crystal & symmetry & system & experiment & theory & remark & result \\
\hline
orthorhombic ZrTiSi2(100) surface & No. 31 & 7.4-Å-thick slab & - & PBE & doubtful: it includes the strain energy of another functional's geometry & γ_surf 1.83 J m-2 \\
tetragonal SnSiO4 & No. 113 & - & - & r2SCAN & - & theoretical widest gap in the density of states around E_F 2.906 eV; theoretical energy separation between the highest filled and lowest empty states 2.906 eV \\
TiPtSSe3 & P3m1 & neutral H interstitial, 24-atom cell & - & PBE+D3(BJ) & - & largest displacement of a host atom 0.154 angstrom \\
rhombohedral NaBiO3 (sodium bismuthate) & No. 167 & - & NaBiO3 (R-3): volume 14.30 Å³/atom (diffraction) & PBEsol & - & volume per atom 13.3 Å³ per atom \\
GeSb2Se2Te2 & R3m & sheet, 1 layer & - & rev-vdW-DF2 & doubtful & ionisation energy 5.91 eV \\
monoclinic Fe3CoPdNi(010) surface & No. 8 & 3.6-Å-thick slab & - & PBEsol & - & average nearest-neighbor distance ⟨d_NN⟩ 2.384 angstrom; film thickness (nucleus to nucleus) 2.221 angstrom; separation of the closest pair of atoms 2.321 angstrom \\
trigonal W2MoN3 & No. 156 & - & - & PET-OMat-S (machine-learned potential) & - & ΔE_f -0.20 eV atom⁻¹ \\
fluorite-type PtSn2(111) surface & No. 225 & 11.2-Å-thick slab & - & PBEsol & - & γ_surf 0.64 J m-2 \\